Calculated properties

Formula & Space group & System & Functional & Remark & Result & observed \\
\hline
MoNbB₄ & P6/mmm & neutral Mo-site vacancy, cell size N_atoms = 24 & DFT-LDA & - & average DOS within approximately ±0.4 eV of the Fermi level 0.325 states/eV per atom & - \\
Cd₂BaP₂ & P3̄m1 & (112̄0) surface, 4.5 Å thick layer & GLLB-SC & - & calculated direct gap Eg,dir 2.391 eV & bulk Cd2BaP2 (P-3m1): band gap 1.46 eV (powder, photoluminescence) \\
tungstenite (WS₂) & P6₃/mmc & atomically thin sheet, layer count 1 & HSE06@PBE & - & valence band maximum below the vacuum level 5.88 eV & WS2 (R3m): ionisation energy 5.74 eV (film, 1 layer) \\
NbVCN & P3m1 & Pb dopant on a Nb site, 25% Pb doping & DFT (PBE) & - & cell parameter a 2.991 Å; c-axis length 5.411 Å; average bond length at the dopant site (6 nearest neighbors) 2.368 Å; volumetric strain based on volume per atom 5.558 % & - \\
Au₆AsPS₆ & R3 & - & DFT (PBEsol) & - & static dielectric constant ε0 12.2 & - \\
SnZn₂SiO₆ & R3 & - & DFT-LDA & - & formation energy from the elements -2.14 eV per atom & - \\
CoPtB & Fmmm & - & DFT (PBEsol) & - & highest spin moment of any atom 1.032 μB & - \\
ZnHg₄Se₅ & R3m & (112̄0) surface, 8.5 Å thick layer & r²SCAN+D3(BJ) & doubtful: it includes the strain energy of another functional's geometry & γ_surf 0.29 J/m^2 & - \\
4H-SiC & - & Ga dopant on a Si site (site 2 of 2), 1 in every 16 substituted & PBE+D3(BJ) & - & calculated maximum bandgap in the neighbourhood of the Fermi energy 1.940 eV; calculated gap between the highest occupied and lowest unoccupied levels 0.000 eV & undoped SiC (4H, P63mc): band gap 3.1 eV (298 K) \\
PdNi4 & C2/m & - & DFT-LDA & - & net spin moment 0.57 μB/atom & - \\
Nb₃Ta₃CN₅ & Pm & - & DFT (PBE) & - & formation energy from the elements -1.05 eV per atom & - \\
TiRuIrAl & P4mm & neutral Ti-on-Al antisite, 32-atom cell, from the pure elements & DFT (PBE) & doubtful: it includes the strain energy of another functional's geometry & E_form 0.61 eV & - \\
D023 ZrAl3 & I4/mmm & Hg substituting for Al (site 3 of 3), 8.33% Hg & DFT (PBEsol) & - & average DOS within approximately ±0.4 eV of the Fermi level 0.302 states/eV per atom & - \\
TiSi2-type TiGe₂ & - & (0 0 1) surface, 10.9 Å thick layer & DFT (PBEsol) & - & mean nearest-neighbor separation 2.613 Å; separation of the film's two opposite outermost atomic planes 8.977 Å; minimum atomic pair distance r_min 2.564 Å & - \\
BiSnSbSe₄ & R3m & atomically thin sheet, layer count 1 & DFT-LDA & doubtful & electron affinity 5.17 eV & - \\
YSc2InN4 & I4/mmm & (100) surface, 11.6 Å film & DFT-LDA & - & valence band maximum below the vacuum level 4.16 eV & - \\
CuBiOTe & P4/nmm & (100) surface, 8.0 Å film & PBE+D3(BJ) & - & electron affinity 3.64 eV & - \\
rock-salt LiCl & Fm3̄m & - & r2SCAN meta-GGA & - & mean electronic dielectric constant ε∞ 2.827; long-wavelength index of refraction (isotropic average) 1.681; birefringence (ne − no) 0.000 & electronic permittivity 2.75, refractive index 1.662 (at 589 nm, 298 K) \\
Sb₆Se₂Te₇ & C2/m & atomically thin sheet, 2-layer & rev-vdW-DF2 & - & electron affinity 4.70 eV & - \\
Hf2VTiSi4 & Pm & W substituting for V, 1 in 4 & DFT (PBEsol) & - & average DOS within approximately ±0.4 eV of the Fermi level 0.489 states/eV per atom & - \\
NbTiO₄ & Pnc2 & (0 1 0) surface, 7.0 Å thick layer & DFT (PBE) & - & net spin moment 0.02 μB/atom & - \\
L12 Ni₃Pt & Pm3̄m & - & DFT (PBEsol) & - & average DOS within approximately ±0.2 eV of the Fermi level 1.621 states/eV per atom; spin polarization near the Fermi level -69.50 %; highest spin moment of any atom 0.722 μB & - \\
P₄S₃Se₃ & Cm & neutral S-site vacancy (3-fold site), cell size N_atoms = 30 & PBE+D3(BJ) & - & average DOS within approximately ±0.4 eV of the Fermi level 0.217 states/eV per atom & - \\
Ba2Si & Fm-3m & (111) surface, 13.9 Å film & PET-OMat-S (machine-learned potential) & - & γ_surf 0.27 J/m^2 & - \\
TiCuNa₂S₄ & P6̄m2 & - & r2SCAN meta-GGA & - & formation energy from the elements -0.91 eV per atom & - \\
Nb₂TaN₃ & Amm2 & - & PET-OMat-S (machine-learned potential) & - & formation energy from the elements -1.17 eV per atom & - \\
Re2C & P63/mmc & Ag substituting for Re, 1 in 16 & DFT-LDA & doubtful: it includes the strain energy of another functional's geometry & energy of substitution 4.49 eV & - \\
SiCO4 & C2221 & - & PBE+D3 & - & formation energy from the elements -1.84 eV per atom & - \\
tetragonal perovskite RuSrO₃ & I4/mcm & - & DFT (PBE) & - & average DOS within approximately ±0.4 eV of the Fermi level 0.516 states/eV per atom; spin polarization near the Fermi level -25.78 %; highest spin moment of any atom 1.270 μB & RuSrO3 (Pnma): ordered moment 1.4 μB (for Ru, neutron powder diffraction) \\
AuInSn & Amm2 & - & DFT (PBEsol) & - & formation energy from the elements -0.21 eV per atom & - \\
Mo & Im-3m & (110) surface, 17.6 Å film & DFT (PBE) & - & electron work function 4.04 eV & work function 4.95 eV ((110) face) \\
As₂Te₃ & - & atomically thin sheet & DFT (PBE) & - & valence band maximum below the vacuum level 4.79 eV & - \\